| compound | symmetry | system | experiment | functional | volume [Å³/atom] |
|---|---|---|---|---|---|
| In3Sn4 | C2/m | - | - | DFT (r2SCAN) | 29.2 |
| orthorhombic CH3SiNO | Pnma | -2% biaxial strain in the (001) plane | - | r2SCAN+D3(BJ) | 11.8 |
| orthorhombic Br3F | Cmc2_1 | - | - | r2SCAN+D3(BJ) | 27.4 |
| hexagonal Ni6Pt2LaCaB2 | P6/mmm | -2% biaxial strain in the (0001) plane | - | DFT (r2SCAN) | 13.1 |
| cubic strontium titanium tin oxide (Sr2TiSnO6) | Fm-3m | - | - | r2SCAN+rVV10 | 12.5 |
| monoclinic InB3NP3 | Pm | at 9 GPa | - | GFN1-xTB (tight binding) | 12.4 |
| rhombohedral MoCrSi3C5 | R3m | - | - | DFT-PBEsol | 11.0 |
| 2H-Si | - | - | Si (Fd-3m): volume 20.02 Å³/atom (diffraction) | DFT-PBEsol | 20.0 |